Simulation summary

Task: estimate the BEEF-vdW result for BaMgBiTaO6 (F-43m).
Answer: volume per atom 13.4 Å³/atom

Q: What does SevenNet-l3i5 (machine-learned potential) give for tetragonal AgAuGaBO₄ (I4̄, no. 82)?
A: The formation enthalpy is -1.15 eV atom⁻¹.

Task: estimate the rSCAN result for C12H6N2O2S2 (P21/c) (at 4 GPa) (remark: doubtful).
Answer: conduction-band effective mass 1.68 mₑ

Task: estimate the GGA-PBEsol result for CuAl2-type AgIn₂ (under uniaxial strain of +1.5% in the [110] direction).
Answer: volume per atom 21.8 Å³/atom
Experimentally, unstrained AgIn2 (I4/mcm) has a volume of 22.17 Å³/atom (diffraction).

Q: What does HSE give for In6WO12 (R-3) (on the lattice of Tl6WO12)?
A: The computed band-gap energy is 2.62 eV.

Q: What does r2SCAN+rVV10 give for monoclinic Al₃Ga₃S₆TeSe₂ (Cm, no. 8) (remark: doubtful)?
A: The conduction-band effective mass is 0.28 mₑ.

Q: What does GGA-PBEsol give for hexagonal HfN (hafnium nitride) (P6₃/mmc, no. 194)?
A: The volume per atom is 11.5 Å³/atom.
In the lab, HfN (Fm-3m) shows a volume of 11.53 Å³/atom (diffraction).

Task: estimate the GGA-PBEsol result for tetragonal Cr₄Al₃ (I4/mmm, no. 139) (+0.8% equibiaxial strain in (001)).
Answer: volume per atom 12.7 Å³/atom

Task: estimate the GGA-PBEsol result for tetragonal Ba₃Lu₂S₆ (I4/mmm, no. 139).
Answer: formation enthalpy -2.08 eV atom⁻¹

Task: estimate the HSE06+D3 result for trigonal Hf₄SnS₃Se₇ (P3m1, no. 156) (under uniaxial strain of +1.6% in the [11̄00] direction).
Answer: computed minimum vertical band gap 1.862 eV, energy difference ΔE with respect to the unstrained lattice 2.230 meV atom⁻¹ and uniaxial stress σ (positive in tension) 1.857 GPa

Task: estimate the HLE16 result for orthorhombic BaPbMnO₄ (Fmm2, no. 42) (at the lattice parameters of BaCaMnO₄).
Answer: maximum spin magnetic moment on a single atom 3.311 Bohr magnetons

Q: What does GGA-PBEsol give for hexagonal Ni₂SnSb (P6̄m2, no. 187) (+0.75% equibiaxial strain in (112̄0))?
A: The average DOS within approximately ±0.2 eV of the Fermi level is 0.497 states/eV per atom, the mean magnitude of the group velocity on the Fermi surface is 6.481 10⁵ m/s, the energy difference ΔE with respect to the unstrained lattice is 1.104 meV atom⁻¹ and the average in-plane stress (tensile positive) is 1.357 GPa.